DFT results

compound, space group, system, expt., functional, remark, result
In2TeS, Fmmm, "+3% biaxial strain in the (010) plane, other dimensions held", -, r²SCAN, -, theoretical band-gap energy 0.5 eV
trigonal Fe5NiTe6, P-3m1, -, -, PET-OMat-S (machine-learned potential), -, C44 31.90 GPa; ν (Hill average) 0.117; isotropic aggregate VP 3.142 km s⁻¹; vt (polycrystal) 2.069 km s⁻¹; Debye temperature (elastic) 256.1 K
tetragonal ordered Sr0.5Ca0.5FeBi2, P4mm, -, -, PBE, not the ground state; doubtful, DOS within ~0.2 eV of EF 0.896 states/eV per atom
PdBr2, C2/c, -, -, GLLB-SC, -, CBM effective mass 0.61 m_e
MgCdS2, P3m1, on the lattice of MgCdSe2, -, PBE, -, low-frequency dielectric constant 10
cubic barium titanium oxide, -, "(001) biaxial strain, ε = -0.8%", "unstrained BaTiO3 (cubic perovskite, Pm-3m): density 6 g/cm³", PBEsol, -, density ρ 6.244 g cm⁻³; average nearest-neighbor distance ⟨dNN⟩ 2.139 Å; distance from barium to the closest atom in its first coordination shell 2.786 Å; longest Ba–X distance (X = first-shell neighbor) 2.805 Å; relative change in the (001) interplanar spacing 0.565 %
rhombohedral ordered ScIn1.5Ga1.5O6, R3, in the unit cell of Sc2Al3In3O12, -, PBEsol, -, average nearest-neighbor distance ⟨dNN⟩ 1.971 Å; Ga-site bond length averaged over the 6 nearest neighbours 1.994 Å
rhombohedral InGaO3, R-3, "(0001) biaxial strain, ε = -2.4%", -, PBE, -, CBM effective mass 0.20 m_e
monoclinic CoNi2Cu, P2/m, "(010) biaxial strain, ε = -3.6%", -, PBEsol, doubtful, relative change in the (010) interplanar spacing 3.168 %
W2MoVS8, Pmm2, -, -, LDA, -, DOS within ~0.4 eV of EF 0.237 states/eV per atom
tetragonal Fe2CoPd, P4/mmm, -, -, r²SCAN, doubtful: it includes the strain energy of another functional's geometry, formation energy per atom 0.0 eV per atom
cubic ordered Sn0.25Si0.75C, P-43m, "uniaxial strain ∥ [111]: +1.6%, transverse dimensions constant", -, LDA, -, CBM effective mass 0.55 m_e
w-BN, P63mc, -1% uniaxial strain along [11-20], unstrained BN (F-43m): volume 5.91 Å³/atom (diffraction), PBEsol, -, cell volume per atom 6 Å³/atom
tetragonal ordered PbS0.6Te0.4, I4/mmm, "(110) biaxial strain, ε = +0.75%", -, PET-MAD-S 1.6 (machine-learned potential), -, cell volume per atom 31 Å³/atom
Ba2ZrTiO6, P4mm, -3% biaxial strain in the (110) plane, -, PET-OMAD-S (machine-learned potential), -, lowest zone-centre optic mode frequency (negative when imaginary) -50.51 1/cm
rhombohedral ordered CsBa1.5Sr1.5, R3m, uniaxial strain ε = -1% along [0001], -, PET-OMat-S (machine-learned potential), -, "energy difference ΔE with respect to the unstrained lattice 0.364 meV/atom; σ (uniaxial, tension positive) -0.174 GPa"